Cd4FeOSe4 in I-4, (100) surface, 4.5 Å film
functional: r²SCAN+rVV10
E_vac − E_CBM: 5.20 eV

Mg5ZnO6 in P-4m2, (110) surface, 4.0 Å film
functional: HSEsol
IP: 5.52 eV

CaMg6Zn6 in P6/mmm, (10-11)-oriented surface, 8.4 Å thick film
functional: DFT (r2SCAN)
mean NN distance: 2.785 Å
slab thickness d between the centres of the outermost atoms: 7.712 Å
shortest interatomic contact: 2.591 Å

TaVO5 in P4/n, (100)-oriented surface, 6.8 Å thick film
functional: hybrid DFT (HSE06)
calculated smallest direct gap: 4.345 eV

HfSeH2 in R3m, Sb substituting for Se, 1 in 16
functional: N12
remark: doubtful
net magnetic moment of the simulation cell (spin only): 0.144 μB
largest local spin magnetic moment μ_spin: 0.019 μB

alpha-CuGaO2, Rh_Cu, 14.3% Rh doping
functional: hybrid DFT (HSE06)
remark: doubtful
calculated widest band gap in the vicinity of the Fermi level: 1.012 eV
experiment: undoped CuGaO2 (R-3m): band gap 2.55 eV (powder, optical absorption)

α-PbO2-type GeO2
functional: hybrid DFT (HSE06)
optical transition energy (median): 12.73 eV

SrIn2N2 in P63/mmc
functional: DFT (LDA)
calculated smallest direct gap: 0.182 eV

ScPt6In in P4/mmm, Al_In, 1 of 4 replaced
functional: MACE-MPA-0 (machine-learned potential)
substitution energy: -1.15 eV

BaAu2GaSi in P4/nmm, Va_Ba^×, 30-atom supercell, elemental reference states
functional: DFT (r2SCAN)
energy of formation: 3.64 eV

Pr2SOTe in F222
functional: DFT-PBEsol
calculated energy band gap: 0.00 eV

ordered PdTe1.5Se0.5 in P21, Te_i^×, 24-site supercell
functional: r²SCAN+rVV10
maximum host-atom displacement Δr_max: 2.917 Å

RhSi2 in Cmce
functional: HISS
remark: doubtful
electronic density of states near the Fermi level (within about 0.4 eV): 0.245 states/eV per atom

LaPd2Au in Pmma, (001) surface, 20.5 Å film
functional: DFT-PBEsol
electronic density of states near the Fermi level (within about 0.2 eV): 0.389 states/eV per atom

HRhS2 in Pmn21
functional: HSE06+D3
calculated smallest direct gap: 1.700 eV

TaMoRh3Co3 in P-6m2, neutral Co-on-Rh antisite, 24-atom cell
functional: HSE12
electronic density of states near the Fermi level (within about 0.4 eV): 0.314 states/eV per atom
spin polarization near the Fermi level: -11.48 %
largest local spin magnetic moment μ_spin: 2.025 μB